{"formula": "YHf3Ir2", "sg": "Pmc21", "xc": "r2SCAN", "Y quadrupolar asymmetry parameter ηQ": 0.40}
{"formula": "rock-salt BiSm", "xc": "r2SCAN+rVV10", "enthalpy of formation [eV per atom]": -1.19, "experiment": "formation enthalpy -215.9 kJ/mol (powder, 300 K, direct isoperibolic reaction calorimetry)"}
{"formula": "Co2Si on Si(001), with segregated In", "xc": "r2SCAN", "interfacial energy σ [J/m2]": 0.76}
{"formula": "CuPt2Mo", "sg": "Pmmm, no. 47", "xc": "r2SCAN", "Mo quadrupolar asymmetry parameter ηQ": 0.08, "EFG tensor eigenvalue Vzz for Pt [×10²¹ V/m²]": 10.5, "Pt quadrupolar asymmetry parameter ηQ": 0.86}
{"formula": "BiInRbH", "sg": "R3m, no. 160", "xc": "r2SCAN+rVV10", "electronic density of states N(EF) with SO coupling [per eV per atom]": 0.003}
{"formula": "IrCo5", "sg": "C2/m, no. 12", "xc": "r2SCAN + spin-orbit coupling", "orbital magnetic moment of iridium with spins along [1 0 0.07] [μB]": 0.147, "orbital magnetic moment of iridium with spins along [0.18 0 1] [μB]": 0.149}
{"formula": "Bi4GaBa2", "sg": "I4/mmm, no. 139", "xc": "r2SCAN+rVV10", "daylight transmission at 10 nm thickness [%]": 33}
{"formula": "Al2Fe3La", "sg": "P6/mmm, no. 191", "xc": "r2SCAN + spin-orbit coupling", "magneto-crystalline anisotropy energy density K_MCA [MJ/m³]": 0.24, "E_MCA [meV per magnetic atom]": 0.049}
{"formula": "zinc-blende InAs", "sg": "F-43m", "case": "interstitial Co", "xc": "HSE06", "remark": "further charges may be stable", "(2+/1+) CTL above the VBM [eV]": 0.11, "(2+/1+) CTL below the CBM [eV]": 0.31}
{"formula": "Au2InSb", "sg": "P-6m2", "case": "197Au Mössbauer spectrum", "xc": "r2SCAN", "quadrupole splitting (QS) at the Au site [mm/s]": -1.34, "EFG tensor eigenvalue Vzz for Au [×10²¹ V/m²]": -12.6, "Au quadrupolar asymmetry parameter ηQ": 0.00}
{"formula": "IrFeSc", "sg": "Imma, no. 74", "xc": "r2SCAN", "EFG tensor eigenvalue Vzz for Ir [×10²¹ V/m²]": -26.8, "Ir quadrupolar asymmetry parameter ηQ": 0.34, "magnitude of e²qQ/h at the Ir site [MHz]": 529, "highest ν_NQR(Ir) [MHz]": 269}
{"formula": "NpCr2Rb2S6", "sg": "C2/m, no. 12", "xc": "r2SCAN shifted to the HSE06 gap", "calculated absorption onset relative to the band gap [eV]": 0.55, "photon energy hν at the 10 per micron onset of direct absorption [eV]": 3.45, "direct absorption coefficient at 589 nm [per μm]": 0.00, "ideal solar cell efficiency η (thickness L = 0.5 μm, direct absorption) [%]": 4.1}
{"formula": "HfO2", "sg": "Pca21", "case": "Pd on Hf's site, in the growth that favours it most", "xc": "r2SCAN with HSE06 band edges", "formation energy (EF = Eg/2) [eV]": 1.01}
{"formula": "Ti2PtAuAl2", "sg": "P-6m2", "xc": "r2SCAN", "EFG tensor eigenvalue Vzz for Pt [×10²¹ V/m²]": 17.0, "Pt quadrupolar asymmetry parameter ηQ": 0.00}
{"formula": "AgCaBa4", "sg": "P4/mmm, no. 123", "xc": "r2SCAN", "average Bader charge of Ba [e]": 0.52, "average Bader charge of Ca [e]": -0.61, "average Bader charge of Ag [e]": -1.48}
{"formula": "Sb4S3", "sg": "R-3m", "case": "electrons", "xc": "HSE06 + spin-orbit coupling", "largest ratio of power factor to scattering time at 300 K [×10¹⁰ W/(m K² s)]": 17, "largest ratio of power factor to scattering time at 600 K [×10¹⁰ W/(m K² s)]": 28, "largest ratio of power factor to scattering time at 900 K [×10¹⁰ W/(m K² s)]": 34}
{"formula": "SrGeS2", "sg": "Pmc2_1, no. 26", "xc": "r2SCAN", "vibrational contribution to the free energy at 200 K [meV atom⁻¹]": 8}
{"formula": "V2CrSr3O9", "sg": "P-3m1, no. 164", "xc": "HSE06", "largest sphere-integrated Cr moment magnitude [μB]": 2.49, "largest sphere-integrated V moment magnitude [μB]": 0.76}
{"formula": "Al2ZnCr", "sg": "I-4m2, no. 119", "xc": "r2SCAN", "remark": "With all its spins parallel, the crystal lies 39 meV per spin above this order in r2SCAN, which is far less than in the model. So its spins don't follow the model, and none of these values can be relied on", "asymptotic Curie temperature [K]": -396}
{"formula": "In8Ba8O19", "sg": "Cm, no. 8", "xc": "r2SCAN + spin-orbit coupling", "remark": "The holes are so heavy that they may hop rather than move in bands, which the calculation assumes", "S (undoped, τ ∝ 1/DOS, 900 K) [μV/K]": -1017}
{"formula": "thortveitite (Sc2Si2O7)", "case": "Sc_i center, in the growth environment that most promotes this defect", "xc": "r2SCAN with HSE06 band edges", "remark": "further charges may be stable", "E_f(q = +1, EF = E_VBM) [eV]": -0.18}
{"formula": "BeAg2GeSe4", "sg": "I-4, no. 82", "xc": "r2SCAN", "1D u_rms(Ag) at 0 K [Å]": 0.054, "1D u_rms(Be) at 0 K [Å]": 0.072, "1D u_rms(Ge) at 0 K [Å]": 0.042, "1D u_rms(Se) at 0 K [Å]": 0.045}
{"formula": "Ca6Ge2N", "sg": "Fm-3m", "xc": "r2SCAN", "germanium 4s occupation number per atom": 1.7, "occupied Ge 4s band center relative to the valence band maximum [eV]": -7.37, "germanium 4p occupation number per atom": 4.4, "occupied Ge 4p band center relative to the valence band maximum [eV]": -1.11, "nitrogen 2p occupation number per atom": 4.9, "occupied N 2p band center relative to the valence band maximum [eV]": -2.82}
{"formula": "W2ScAgO8", "sg": "C2/c, no. 15", "xc": "r2SCAN", "electron polaron effective mass [m_0]": 4.1}